DFT results

Calculations on Y2Ni4AlGe3 [P-4m2, No. 115] (-3% uniaxial strain parallel to [100]) with hybrid DFT (HSE06) yield a calculated band gap of 0.00 eV. With SevenNet-l3i5 (machine-learned potential), we obtain for Ca8Pd5AuZn2 [Fmm2, No. 42] (Fmm2 configuration, 17% heteroatomic pairs) an energy of formation of -0.64 eV per atom. With AM05, we obtain for NaCl-type mercury(II) sulfide a volume of 20.4 Å³ per atom. When HgS (F-43m) is measured, the volume is 25.05 Å³/atom (diffraction). Calculations on CaPt2GaSi [P4/nmm, No. 129] with SOGGA yield a lowest optical phonon at the zone centre (negative if imaginary) of 55.84 cm⁻¹. Calculations on ScMnSnN [P-6m2, No. 187] with hybrid DFT (HSE06) yield a net moment of 1.07 μB per atom. Calculations on Ag4SnSiS2Te4 [Cm, No. 8] (+1.2% uniaxial strain parallel to [010]) with hybrid DFT (HSE06) yield a calculated band gap of 0.81 eV. Calculations on Ni5Al7 [Amm2, No. 38] with DFT (PBEsol) yield a volume of 12.8 Å³ per atom. With hybrid DFT (HSE06), we obtain for CrNiF6 [R-3] (-2% biaxial strain in the (0001) plane) a strain normal to the (0001) plane of 1.083 %. With r²SCAN+rVV10, we obtain for manganese disulphide [P63mc, No. 186] (-2.4% equibiaxial strain in (0001)) a volume of 17.8 Å³ per atom. When unstrained MnS2 (Pa-3) is measured, the volume is 18.76 Å³/atom (diffraction). With DFT-LDA, we obtain for lonsdaleite elemental silicon a calculated band gap of 0.33 eV. In the lab, it shows a band gap of 1.2 eV (4-layer polytype, optical transmission). With SevenNet-l3i5 (machine-learned potential), we obtain for In2AlSb3 [Cmmm] an energy of formation of 0.03 eV per atom. With PBEsol+DMFT, we obtain for RuGaCl6 [R-3, No. 148] a largest lasting moment of a d shell in the paramagnet of 0.899 μB and a largest instantaneous moment of a d shell of 1.464 μB. Calculations on RuPt2CoGe2 [P-6m2, No. 187] with MACE-MPA-0 (machine-learned potential) yield a shear modulus (Hill average) of 19.10 GPa, a Young's modulus (Hill average) of 55.58 GPa, an elastic constant C11 of 254.8 GPa, an elastic constant C12 of 243.2 GPa, an elastic constant C13 of 151.2 GPa and an elastic constant C33 of 260.9 GPa. Calculations on MnPd8 [I4/mmm, No. 139] (antiferromagnetic order between adjacent (110) planes) with HSE12s yield a net moment of 0.00 μB per atom. With DFT (PBEsol), we obtain for Al2TaN3O [Immm, No. 71] a lowest optical phonon at the zone centre (negative if imaginary) of -481.7 cm⁻¹. Calculations on CuAlSSe [Pc, No. 7] (P1 configuration, 50% heteroatomic pairs) with AM05 (remark: doubtful: it includes the strain energy of another functional's geometry) yield an energy of formation of -0.65 eV per atom. Calculations on C10H4Br2N4S4 [P21/c] (at 1 GPa) with HSE06+D3(BJ) yield a volume of 14.0 Å³ per atom. In experiments on C10H4Br2N4S4 (P21/c) at ambient pressure, the volume is 15.41 Å³/atom (296 K, diffraction). With PET-OMat-S (machine-learned potential), we obtain for Cr6IrRh [Pm-3] (-2% biaxial strain in the (001) plane) an energy relative to the unstrained cell of 14.32 meV/atom and a mean in-plane stress, positive in tension of -9.451 GPa. Calculations on WCo4Cu [F-43m, No. 216] with DFT-LDA yield a calculated band gap of 0.00 eV. With PET-MAD-S 1.6 (machine-learned potential), we obtain for MgCdHg2S4 [P4mm, No. 99] a volume of 20.3 Å³ per atom. With DFT (PBEsol), we obtain for MnFe8Co3Ni4 [P4mm, No. 99] (remark: doubtful) a net moment of 1.43 μB per atom. Calculations on Co3AgCu4 [Pmm2, No. 25] with SevenNet-l3i5 (machine-learned potential) yield a volume of 12.3 Å³ per atom. Calculations on Ga2AlB2N5 [R3m, No. 160] (pressure: 3 GPa) with vdW-DF3-opt2 yield a mean electron mass of 0.43 electron masses. Calculations on TiNb2Ge2 [P4/mbm, No. 127] (keeping the TiNb2Si2 lattice) with DFT (PBEsol) yield a calculated band gap of 0.00 eV.